Computed values

| Formula | Symmetry | System | Theory | Remark | Result | observed |
|---|---|---|---|---|---|---|
| In6C3Te2S | Cm, #8 | - | DFT-PBE | - | volume 24.4 Å³/atom | - |
| YCl | R-3m | sheet, 2 layers | r2SCAN+D3(BJ) | - | density of states within about 0.2 eV of the Fermi level 1.806 states/eV per atom | - |
| CoPd5I2 | I4/mmm, #139 | 2D sheet, 1 layer thick | DFT (LDA) | - | work function 4.59 eV | - |
| Rb3BrI2 (110) | P4/mmm, #123 | film 9.1 angstroms in thickness | DFT-PBEsol | - | ionization energy 5.04 eV | - |
| NaCl-type barium sulphide | - | - | DFT-PBEsol | - | volume 31.9 Å³/atom | volume = 32.58 Å³/atom (diffraction) |
| InGaNAs | P3m1, #156 | neutral Cu interstitial, 32-site supercell, all Δμ = 0 relative to the elemental phases | DFT-PBEsol | doubtful | formation energy 1.09 eV | - |
| Hf2ZrCN2 (110) | I4mm, #107 | film 9.1 angstroms in thickness | DFT-r2SCAN | - | mean distance to the nearest neighbour 2.188 Å; distance between the film's outermost nuclei 7.011 Å; shortest distance between two atoms 2.078 Å | - |
| InAlSb2 | R3m, #160 | S-for-Sb substitution (next to 3 Al and 1 In), substituted fraction x = 1/14 | PET-MAD-S 1.6 (machine-learned potential) | - | substitution energy -0.26 eV | - |
| Mo4SSe5Te2 | Pm, #6 | neutral Se-on-Te antisite (site 2 of 2), supercell size: 24 atoms | PBE+D3(BJ) | - | mean outward shift of the defect site's first shell of neighbours -0.030 Å; largest shift of a host atom 0.031 Å | - |
| alpha-hafnium (10-10) | - | film 13.7 angstroms in thickness | DFT-r2SCAN | - | density of states within about 0.2 eV of the Fermi level 1.104 states/eV per atom | - |
| K2SbNbO6 | Pmm2 | neutral O vacancy (site 5 of 5), 40-atom cell | DFT-HSE06 | - | calculated widest gap near the Fermi level 0.762 eV; calculated gap between filled and empty levels 0.476 eV | - |
| HfTiSi2 | - | film, in (100) orientation,, slab thickness of about 7 Å, indexed in the ordered cell, Ti atoms nearest the surface replaced with Zr | revPBE | - | electron affinity 3.07 eV | - |